Si(0 0 1) surface (space group C2/m, No. 12), d$_{slab}$ = 4.7 Å, hydrogen termination / DFT-LDA / ionisation energy 5.36 eV
Rb$_2$SiBrI$_5$(1 0 0) surface (space group I4mm, No. 107), thickness t = 15.8 Å / r²SCAN / ionisation energy 5.95 eV
In2SeS (space group Pmn21), (100) surface, 6.0 Å film / GGA-PBEsol / ionisation energy 5.42 eV
Janus SnSSe (space group P3m1, No. 156), two-dimensional (2D) nanosheet, 4L / PBEsol+D3(BJ) (remark: doubtful) / ionisation energy 5.52 eV
Al2TeSe, sheet / vdW-DF2 (remark: doubtful) / ionisation energy 5.13 eV
Ga$_2$NP(11$\bar{2}$0) surface (space group P3m1, No. 156), thickness t = 5.3 Å / PW91 / ionisation energy 5.44 eV
Ba2CaOsO6 (space group Fm-3m), (110) surface, 6.0 Å film / GGA-PBE / ionisation energy 3.18 eV
KAsF6 (space group R-3), (11-20) surface, 3.7 Å film / GGA-PBEsol / ionisation energy 9.37 eV
InAl2P3 (space group P3m1), (11-20) surface, 8.0 Å film / GGA-PBE / ionisation energy 5.60 eV
Ga3AlN3P (space group Cm), (010) surface, 8.3 Å film / r²SCAN / ionisation energy 5.25 eV
AlN(1 1 0) surface (space group F$\bar{4}$3m, No. 216), thickness t = 7.8 Å / LAK / ionisation energy 5.66 eV; vs expt.: AlN (P63mc): ionisation energy 9.5 eV (air-exposed epitaxial film, unchanged after sputter and anneal, synchrotron ARUPS)
wurtzite InSb(10$\bar{1}$0) surface, thickness t = 4.0 Å / r²SCAN / ionisation energy 5.00 eV; vs expt.: InSb (F-43m): ionisation energy 4.9 eV
SnBiSbTe4 (space group R3m), sheet, 2 layers / PBE+rVV10L (remark: doubtful) / ionisation energy 4.79 eV
MgZn$_2$O$_3$(0 0 1) surface (space group Immm, No. 71), thickness t = 13.5 Å / GGA-PBEsol / ionisation energy 5.80 eV
antifluorite Li2S (space group Fm-3m), (110) surface, 10.1 Å film / rSCAN / ionisation energy 5.71 eV
BiSbSeTe$_2$ (space group P2/m, No. 10), two-dimensional (2D) nanosheet, 2L / PBE+D3 / ionisation energy 4.88 eV
Sb$_2$Se$_3$ (space group Pnma, No. 62), two-dimensional (2D) nanosheet, 2L / DFT-LDA / ionisation energy 5.22 eV; vs expt.: Sb2Se3 (orthorhombic, Pbnm setting, Pnma): ionisation energy 5.13 eV ((100) face, XPS valence band edge and secondary electron cut-off)
O3-type NaCoO$_2$(11$\bar{2}$0) surface, thickness t = 5.8 Å / HSE / ionisation energy 4.94 eV
InGaAlSb$_3$(1 0 0) surface (space group Imm2, No. 44), thickness t = 8.9 Å / AM05 / ionisation energy 4.45 eV
ZrSeTe (space group P3m1, No. 156), two-dimensional (2D) nanosheet, 1 layer thick / r²SCAN+D3(BJ) / ionisation energy 5.03 eV
monoclinic Ga2S3 (space group Cc), (010) surface, 12.8 Å film / GGA-PBEsol / ionisation energy 5.93 eV
Al$_2$BN$_3$(1 0 0) surface (space group Cmc2$_1$, No. 36), thickness t = 4.5 Å / GGA-PBE / ionisation energy 4.51 eV
ZrSn$_3$Se$_8$ (space group P$\bar{3}$m1, No. 164), two-dimensional (2D) nanosheet, 1 layer thick / r²SCAN+D3(BJ) / ionisation energy 6.36 eV
2H-GaSb(10$\bar{1}$0) surface, thickness t = 3.7 Å / DFT-LDA / ionisation energy 5.07 eV; vs expt.: GaSb (F-43m): ionisation energy 4.91 eV